Computed values

formula & space group & case & theory & remark & result & experimental value \\
\hline
WS$_2$ & P6$_3$/mmc & 2D form, 2 layers & DFT (LDA) & - & electron affinity 4.21 eV & WS2 (R3m): electron affinity = 3.62 eV (film, 1 layer, inverse photoemission with UPS) \\
Ta$_6$In$_5$ & P6$_3$/mmc & neutral In monovacancy (next to 2 In and 6 Ta), 44-atom cell, Ta-rich & PET-MAD-S 1.6 (machine-learned potential) & - & formation energy 1.74 eV & - \\
PdSeS & Pca21 & (010) surface, 5.7 Å film & DFT-PBEsol & - & ionization energy 5.30 eV & - \\
Y$_4$As$_2$S$_3$ & P$\bar{6}$m2 & Zr atom occupying an Y lattice site (6-fold site), 1 in 12 & PET-OMat-S+D3(BJ) (machine-learned potential) & - & energy of substitution 1.34 eV & - \\
shcherbinaite (V$_2$O$_5$) & - & 2D form, 2 layers & DFT (LDA) & - & ionization energy 9.08 eV & - \\
OsO$_3$ & Pm$\bar{3}$m & H atom occupying an O lattice site, 1 in 24 & DFT-PBE & doubtful & average DOS within approximately ±0.4 eV of the Fermi level 0.412 states/eV per atom & - \\
MgSiP$_2$ & R$\bar{3}$m & (10$\bar{1}$0) surface, 7.1 Å film & DFT-PBE & - & E$_{surf}$ 0.78 J m-2 & - \\
NiCuAl & P3m1 & (11$\bar{2}$0) surface, 5.3 Å film & EAM (force field) & - & E$_{surf}$ 1.51 J m-2 & - \\
Hf$_3$ZrSeS$_7$ & - & 2D form & DFT (r2SCAN) & doubtful & CBM effective mass 0.48 m_e & - \\
SnGeSeTe & Pmc21 & - & DFT (LDA) & doubtful & CBM effective mass 0.17 m_e & - \\
BiSbSeTe$_2$ & P2/m & 2D form, 2 layers & r²SCAN+D3(BJ) & - & electron affinity 4.43 eV & - \\
RbW2O6 & Fd-3m & - & DFT-PBEsol & - & average DOS within approximately ±0.4 eV of the Fermi level 0.504 states/eV per atom & - \\
Pb2MgMoO6 & I4/m & - & r²SCAN+rVV10 & - & volume per atom 12.4 Å^3/atom & - \\
GaAlSb$_2$ & P$\bar{4}$m2 & In atom occupying a Ga lattice site, 1 in 8 & r²SCAN+rVV10 & - & calculated largest E$_g$ near the Fermi energy 0.739 eV; calculated ε(lowest unoccupied) − ε(highest occupied) 0.739 eV & - \\
1T-TiTe2 & P-3m1 & - & rev-vdW-DF2 & - & average DOS within approximately ±0.2 eV of the Fermi level 0.490 states/eV per atom; ⟨v$_F$⟩ 4.178 10⁵ m/s & - \\
MgZn$_4$O$_5$ & R3m & neutral O monovacancy (site 3 of 5), 30-atom cell & HSE06@PBE & - & calculated largest E$_g$ near the Fermi energy 1.833 eV; calculated ε(lowest unoccupied) − ε(highest occupied) 1.833 eV & Mg0.2Zn0.8O (wurtzite, P63mc): band gap = 3.58 eV (film, 300 K, UV-Vis transmittance and reflectance) \\
rhombohedral Bi & R$\bar{3}$m & (0001) surface, 11.6 Å film & DFT-PBEsol & - & E$_{vac}$ − E$_F$ 4.26 eV & Bi (A7, R-3m): work function = 4.28 eV (thermionic) \\
LaLuTa$_2$O$_8$ & C2 & - & HSE06@PBE & - & calculated largest E$_g$ near the Fermi energy 5.878 eV; calculated ε(lowest unoccupied) − ε(highest occupied) 5.878 eV & - \\
TiPt$_2$S$_2$Se$_4$ & - & 2D form & DFT-PBE & - & ΔH$_f$ -0.64 eV atom⁻¹ & - \\
CsGaS$_2$-mC16 & - & (001) surface, 13.8 Å film & DFT-PBE & - & E$_{surf}$ 0.36 J m-2 & - \\
TiGe2O6 & C2/c & (001) surface, 5.2 Å film & DFT (r2SCAN) & - & electron affinity 4.57 eV & - \\
HfTaN$_2$ & P$\bar{6}$m2 & - & DFT (r2SCAN) & - & average DOS within approximately ±0.2 eV of the Fermi level 0.321 states/eV per atom; ⟨v$_F$⟩ 4.969 10⁵ m/s & - \\
TiGeSi & Fdd2 & (100) surface, 3.7 Å film & DFT-PBE & - & E$_{vac}$ − E$_F$ 3.97 eV & - \\
AuGaAl & R-3m & (11-20) surface, 6.4 Å film & DFT-PBE & - & E$_{vac}$ − E$_F$ 4.46 eV & - \\